Calculated properties

LiF (Fm-3m), +0.5% biaxial strain in the (001) plane | RPBE+D3 | lowest optical phonon frequency at Γ (imaginary shown as negative) 234.0 cm⁻¹ | average ε$_∞$ 1.992 | polarization-averaged long-wavelength refractive index 1.411 | double refraction (n$_e$ − n$_o$) 0.000; vs experiment: unstrained LiF (Fm-3m): electronic permittivity = 1.936 (at 589 nm, at sodium D line, not extrapolated to infinite wavelength), refractive index = 1.392 (single crystal, visible)
TiCaO$_3$ (P4mm) | GGA-PBEsol (remark: doubtful; without LO-TO splitting) | highest optical phonon frequency at Γ 652 cm⁻¹
Ta$_2$O$_5$ (I4/mmm) | GGA-PBE | cell volume per atom 19 Å³ per atom; vs experiment: Ta2O5 (Pmmm): volume = 12.73 Å³/atom (diffraction)
Ge2ZrHfO6 (Pmm2) | r²SCAN | formation energy per atom -2.4 eV atom⁻¹
ordered InSe$_{0.5}$S$_{0.5}$, nanosheet | GGA-PBE (remark: doubtful) | conduction band minimum below the vacuum level 4.7 eV
WP (P$\bar{6}$m2) | GGA-PBE (remark: without LO-TO splitting) | highest optical phonon frequency at Γ 393 cm⁻¹
Co$_3$Ir (P$\bar{6}$m2), biaxial ε$_∥$ = -2%, (0001) plane | LDA | net magnetization 1.1 Bohr magnetons per atom
La4MnOS6 (P63mc) | HSEsol (remark: not the ground state) | net magnetization 0.4 Bohr magnetons per atom
NiMoHf (Imma), biaxial ε$_∥$ = -1.5%, (001) plane | GGA-PBEsol | cell volume per atom 15 Å³ per atom
low quartz (SiO$_2$), biaxial ε$_∥$ = +1.2%, (0001) plane | GGA-PBEsol (remark: doubtful) | directional harmonic mean hole mass ⟨1/m$_h$*⟩⁻¹ 3.356 m_e
SnO$_2$ (C2) | LAK | calculated band gap E$_g$ 2.7 eV; vs experiment: SnO2 (rutile, P42/mnm): band gap = 3.7 eV (0 K)
Ni4GeSi3 (R3) | revPBE | cell volume per atom 12 Å³ per atom
NbHfPb$_2$O$_6$ (P4/mmm), biaxial ε$_∥$ = -1.2%, (110) plane | MACE-MPA-0 (machine-learned potential) | E$_{strained}$ − E$_{unstrained}$ 3.074 meV/atom | average in-plane stress (tensile positive) -2.953 GPa
wurtzite InP | B3PW91 | calculated band gap E$_g$ 1.5 eV; vs experiment: InP (P63mc): band gap = 1.42 eV (nanostructure, 300 K, photoluminescence)
LaLuO3 (P3m1) | MACE-MPA-0+D3(BJ) (machine-learned potential) | lowest optical phonon frequency at Γ (imaginary shown as negative) 85.69 cm⁻¹
Al$_6$Cu$_4$CoIr (P2/m) | GGA-PBEsol | cell volume per atom 14 Å³ per atom
ordered CdS$_{0.5}$Te$_{0.5}$ (P3m1) | PBE+D3 (remark: doubtful: so small a gap may close between the k-points) | calculated band gap E$_g$ 0.1 eV
NiPtCoRu (Pmmm) | GGA-PBE | cell volume per atom 13 Å³ per atom
SnGeSi2O8 (Pmmm) | GGA-PBEsol (remark: doubtful: it includes the strain energy of another functional's geometry) | formation energy per atom -2.1 eV atom⁻¹
zincblende ZnS | PBEsol+U (remark: doubtful: it includes the strain energy of another functional's geometry) | energy difference ΔE with respect to the P63mc phase -0.54 meV/atom
GeSi$_2$ (P3m1) | r²SCAN | modulus of rigidity (Hill average) 66.04 GPa | modulus of elasticity (Hill average) 159.0 GPa | single-crystal elastic constant C11 186.0 GPa | single-crystal elastic constant C12 46.43 GPa | single-crystal elastic constant C13 36.32 GPa
PbTe, sheet | GGA-PBEsol | VBM depth below vacuum 4.5 eV
NiFeO$_2$ (P3m1) | r²SCAN (remark: doubtful: it includes the strain energy of another functional's geometry) | formation energy per atom -1.2 eV atom⁻¹
Pd$_3$Ca$_2$Ba$_2$MgO$_8$ (P4/mmm) | GGA-PBEsol | D(E) averaged from about 0.4 eV below to about 0.4 eV above E$_F$ 0.315 states/eV per atom
Ge5Si2C3 (Cm), at 4 GPa | GGA-PBEsol | D(E) averaged from about 0.2 eV below to about 0.2 eV above E$_F$ 0.280 states/eV per atom
Nb$_2$AlScO$_8$ (C222), biaxial ε$_∥$ = +2.4%, (010) plane | GGA-PBEsol (remark: doubtful) | directional harmonic mean hole mass ⟨1/m$_h$*⟩⁻¹ 3.404 m_e
GeHf$_5$N$_8$ (I$\bar{4}$) | PET-OMat-S (machine-learned potential) | cell volume per atom 15 Å³ per atom
NbP (I4$_1$md), [110] axis strained uniaxially by -1.6% | r²SCAN | cell volume per atom 16 Å³ per atom
WIn$_8$SSe$_6$ (P3m1), 1 GPa | optB88-vdW | calculated band gap E$_g$ 0.0 eV
bcc Ti | MACE-MPA-0 (machine-learned potential) | cell volume per atom 17 Å³ per atom; vs experiment: volume = 17.68 Å³/atom (298 K, diffraction)
InAlO$_3$ (P6$_3$/mmc) | GGA-PBEsol | cell volume per atom 11 Å³ per atom
ScLuO$_3$ (P3m1) | GGA-PBEsol | calculated band gap E$_g$ 3.6 eV